Calculated properties

When Pd$_2$BaP$_2$ [P4/mmm, no. 123] is calculated with rev-vdW-DF2, the electronic DOS in a window of about ±0.2 eV centered on the Fermi energy is 0.435 states/eV per atom.

When TaAlO$_4$ [Cmmm, no. 65] is calculated with PBE, the ΔE$_f$ is -2.92 eV atom⁻¹.

We ran SevenNet-l3i5 (machine-learned potential) on Sn$_2$PbCaO$_6$ [Amm2, no. 38] (at a pressure of 8 GPa) and found that its volume is 12.9 A^3/atom.

We ran LDA on ZnPb$_2$I$_6$ [P3m1, no. 156] and found that its computed direct band gap is 1.817 eV.

When LuLa$_3$O$_6$ [R-3, no. 148] is calculated with PBE, the ΔE$_f$ is -3.53 eV atom⁻¹.

We ran MACE-MPA-0+D3(BJ) (machine-learned potential) on Ta$_2$O$_5$ [Cmmm, no. 65] and found that its volume is 14.1 A^3/atom. Measurements on Ta2O5 (Pmmm) find a volume of 12.73 Å³/atom (diffraction).

We ran LDA on PbGe2C [R3m] (+1.6% biaxial strain in the (11-20) plane) and found that its electronic DOS in a window of about ±0.2 eV centered on the Fermi energy is 0.074 states/eV per atom, its strain-induced change in total energy is 5.825 meV per atom and its ⟨σ$_∥$⟩ (tension positive) is 2.877 GPa.

When WC-type NbN [P-6m2, no. 187] (+0.5% strain applied along the [0001] axis) is calculated with LDA (remark: without LO-TO splitting), the highest Γ-point phonon frequency is 552 cm-1.

We ran r²SCAN on BiLa$_4$Sb$_3$ [Pm-3m, no. 221] (-2.25% strain applied along the [001] axis) and found that its strain-induced change in total energy is 7.854 meV per atom and its applied uniaxial stress (σ > 0 for tension) is -3.272 GPa.

When a sheet of GeBi2Se2Te2 is calculated with PBE0@PBE, the computed band gap E$_g$ is 0.95 eV.

We ran PET-MAD-S 1.6 (machine-learned potential) on TaNb$_2$TiC$_4$ [P2/m, no. 10] (remark: without LO-TO splitting) and found that its highest Γ-point phonon frequency is 655 cm-1.

We ran r²SCAN on Sn2ZrPbO6 [Fm-3m] and found that its electron band mass is 0.28 m₀.

When AlRuNbTi [F-43m, no. 216] (at a pressure of 5 GPa) is calculated with PBEsol, the electronic DOS in a window of about ±0.2 eV centered on the Fermi energy is 1.226 states/eV per atom and the average v$_F$ is 2.588 10⁵ m/s.

We ran r²SCAN on NbYO$_4$ [P-4m2, no. 115] (at a pressure of 4 GPa) and found that its computed direct band gap is 2.590 eV. As measured, NbYO4 (monoclinic fergusonite, C2/c) at ambient pressure has a band gap of 4.55 eV (powder, UV-vis diffuse reflectance).

When LaSb$_2$ [Cmcm, no. 63] (-1% (001) biaxial strain) is calculated with PBEsol, the a-axis lattice constant is 4.427 angstrom, the lattice parameter b is 17.04 angstrom, the c lattice constant is 4.466 angstrom, the D$_{calc}$ is 7.540 g/cm³, the mean nearest-neighbour (NN) spacing is 3.158 angstrom and the shortest La–neighbor distance in the first coordination shell is 3.218 angstrom.

When GeSiN$_2$O [Cm, no. 8] is calculated with PBE, the a-axis lattice constant is 5.675 angstrom, the lattice parameter b is 9.169 angstrom, the c lattice constant is 5.034 angstrom, the D$_{calc}$ is 3.671 g/cm³, the mean nearest-neighbour (NN) spacing is 1.721 angstrom and the conventional unit-cell parameter β is 90.52 deg.

When MgCd4S5 [R3m] is calculated with MACE-MPA-0 (machine-learned potential), the Voigt–Reuss–Hill shear modulus is 14.82 GPa, the aggregate Young's modulus Y (VRH) is 40.56 GPa, the C$_{11}$ is 73.05 GPa, the C$_{12}$ is 46.23 GPa, the C$_{13}$ is 35.03 GPa and the C$_{33}$ is 85.10 GPa.

When ordered AsSbSe$_{0.5}$Te$_{2.5}$ [Cm, no. 8] is calculated with LDA, the ΔE$_f$ is -0.02 eV atom⁻¹.

We ran PBE on NaLi$_2$As [Fm-3m, no. 225] and found that its ΔE$_f$ is -0.60 eV atom⁻¹.

When LiCuO [Cmcm] is calculated with PBEsol, the D$_{calc}$ is 3.877 g/cm³, the mean nearest-neighbour (NN) spacing is 1.833 angstrom, the a-axis lattice constant is 3.364 angstrom, the lattice parameter b is 9.146 angstrom, the c lattice constant is 4.817 angstrom and the Li-site bond length averaged over the 4 nearest neighbours is 2.239 angstrom.

We ran PET-OMAD-S (machine-learned potential) on Sn$_2$Zn$_3$Ag$_3$ [Pmm2, no. 25] and found that its ΔE$_f$ is 0.01 eV atom⁻¹.

We ran LDA on CuNiCo [P3m1, no. 156] and found that its ΔE$_f$ is 0.05 eV atom⁻¹.

When ordered Sc$_{0.5}$Ga$_{0.5}$N [P3m1, no. 156] (+3% (11-20) biaxial strain) is calculated with WC (remark: doubtful), the directionally averaged hole effective mass (harmonic mean) is 0.958 m₀.

We ran r²SCAN on ordered InGa$_{0.5}$Al$_{0.5}$Se$_3$ [P-6m2, no. 187] and found that its volume is 24.6 A^3/atom.